First-principles data

PBEsol run on trigonal AlGa3In2P6 (space group No. 156) finished: lowest optical phonon at the zone centre (negative if imaginary) = 39.61 cm⁻¹
r2SCAN run on AlC2Zr3 MAX phase finished: phonon-limited resistivity at 300 K = 32.6 μΩ cm
optB86b-vdW run on trigonal BaLaP2Pd2 (space group No. 164), pressure: 6 GPa finished: density of states within about 0.2 eV of the Fermi level = 0.271 states/eV per atom
HSE06 run on orthorhombic N2OTaY (space group No. 26), with the lattice vectors of LaTaN2O finished: calculated smallest direct gap = 2.882 eV; vs expt.: unstrained N2OTaY (alloy, Pnma): band gap = 2.1 eV (diffuse reflectance)